Computed values

Within HSE06, Ag3NaRb2Cs2S4 (space group Fmm2, No. 42) (in the Cs2Rb2K3NaS4 lattice) is found to have a computed minimum direct energy gap of 1.792 eV.

Within TM, Al2B5N6P (space group R3m, No. 160) (under biaxial strain of +3% in the (0001) plane) (remark: doubtful: the gap is so narrow that the bands may be crossed or inverted) is found to have a computed minimum direct energy gap of 1.335 eV.

Within GW (G0W0@PBEsol), ordered ScIn0.5Ga0.5O3 (space group P-3m1, No. 164) (at 3 gigapascals) is found to have a computed minimum direct energy gap of 3.694 eV.

ordered Cd0.2Zn0.8Se (space group R3m, No. 160) (under biaxial strain of -2.25% in the (0001) plane) was studied in r2SCAN+D3(BJ), where its computed minimum direct energy gap equals 1.381 eV. When Cd0.2Zn0.8Se (alloy, zincblende, F-43m) is measured, the band gap is 2.37 eV (film, 300 K, spectroscopic ellipsometry).